Calculated properties

We ran DFT-LDA on rhombohedral MgGe₂ (space group No. 166) and found that its E_f is -0.07 eV per atom.

We ran PET-OMAD-S (machine-learned potential) on Ag5In4 (space group I4/mmm) and found that its minimum optical phonon frequency ω_min at the Γ point (imaginary modes negative) is 42.12 cm⁻¹.

We ran HSE06 hybrid DFT on BaMgAg2Nb2O8 (space group P-3) and found that its calculated band gap is 4.00 eV.

When orthorhombic BaSrGa₂F₁₀ (space group No. 44) is calculated with PET-MAD-S 1.6+D3(BJ) (machine-learned potential) (remark: without LO-TO splitting), the maximum zone-center phonon frequency (no LO-TO splitting) is 641 cm⁻¹.

We ran HSE06 hybrid DFT on rhombohedral MoPt₂Al₄ (space group No. 166) and found that its average volume per atom is 15.5 Å3/atom.

When tetragonal CoTi₃Cu₄ (space group No. 99) (+5.4% shear, axes [110] and [001]) is calculated with EV93, the reflectance R at λ = 589 nm is 60.05 %, the real refractive index (589 nm) is 2.718, the 589 nm extinction coefficient is 3.659, the real refractive index (193 nm) is 1.088 and the 193 nm extinction coefficient is 1.939.

When monoclinic C₁₂H₆N₂O₂S₂ (space group No. 14) (P = 2 GPa) is calculated with r²SCAN+D3(BJ), the average volume per atom is 10.2 Å3/atom. As measured, C12H6N2O2S2 (P21/c) at ambient pressure has a volume of 11.47 Å³/atom (171 K, diffraction).

We ran DD-r²SCANH on monoclinic fluorosilane (SiH₃F) (space group No. 14) (+2.25% shear, axes [001] and [010]) and found that its calculated band gap is 10.51 eV.